DFT results

DD-PBE0 predicts that rhombohedral AlLaO$_{3}$ has a calculated VBM–CBM gap of 5.71 eV. Experiment gives it a band gap of 5.6 eV (single crystal, optical measurement). MACE-MPA-0 (machine-learned potential) gives La2LuNi2 [Cmmm] a lowest optical-branch frequency at the BZ center (negative for an imaginary mode) of 51.04 cm^-1. vdW-DF3-opt1 predicts that Cu$_{2}$ZnAu$_{6}$ [P-1, no. 2] has a mean atomic volume of 15.6 Å³/atom. PET-OMAD-S (machine-learned potential) gives SrPdCuGe2 [I-4m2] (at 12 GPa) (remark: without LO-TO splitting) a top zone-centre optical mode of 261 cm^-1. r²SCAN+D3(BJ) predicts that SnAl$_{5}$ [Cmmm, no. 65] has a near-Fermi-level density of states (DOS, window half-width ≈ 0.2 eV) of 0.390 states/eV per atom. HSE06 gives Cs2K2ZnBi2 [R-3m, no. 166] a calculated direct band gap of 1.150 eV. GAM gives L12 CdPt$_{3}$ (+1.6% biaxial strain in the (001) plane) a lowest optical-branch frequency at the BZ center (negative for an imaginary mode) of 112.2 cm^-1. r²SCAN+rVV10 predicts that gamma′-Co$_{3}$Ti (-3.6% biaxial strain in the (111) plane) (remark: doubtful) has a near-Fermi-level density of states (DOS, window half-width ≈ 0.2 eV) of 0.811 states/eV per atom, a mean Fermi velocity ⟨v$_{F}$⟩ of 2.909 10⁵ m/s, a spin polarisation near the Fermi level of -91.13 % and a maximum local spin moment of 1.212 μB. r²SCAN+rVV10 gives V$_{2}$TiCN$_{2}$ [P3m1, no. 156] a mean atomic volume of 9.1 Å³/atom. PBEsol predicts that Cs$_{4}$PI [C2/m, no. 12] (remark: doubtful: it relaxed to a cell whose proportions differ from the given one's by over 8%) has a mean atomic volume of 53.7 Å³/atom. OFR2 gives PtPdNb$_{6}$ [Pm-3, no. 200] a ΔH$_{f}$ of -0.30 eV per atom. PBEsol predicts that ZnNiPt$_{2}$ [Cmmm, no. 65] has a bulk elastic modulus of 232 GPa. PBEsol gives Au$_{2}$InSb [R-3m, no. 166] a lowest optical-branch frequency at the BZ center (negative for an imaginary mode) of 78.98 cm^-1. MACE-MPA-0 (machine-learned potential) gives PtAsTe [Pmn21] an isotropic shear modulus μ (Hill approximation) of 40.36 GPa, an aggregate Young's modulus Y (VRH) of 106.4 GPa, a VRH Poisson's ratio of 0.319, a polycrystalline longitudinal elastic wave velocity v$_{l}$ of 3.937 km s⁻¹, a polycrystalline transverse sound velocity of 2.032 km s⁻¹ and a Debye temperature derived from elastic moduli of 239.9 K. PBEsol gives La2YTi [Pmmm] a lowest optical-branch frequency at the BZ center (negative for an imaginary mode) of 60.82 cm^-1. optB86b-vdW+U gives MgZn2Sn3O6 [Fmm2] a calculated VBM–CBM gap of 1.58 eV.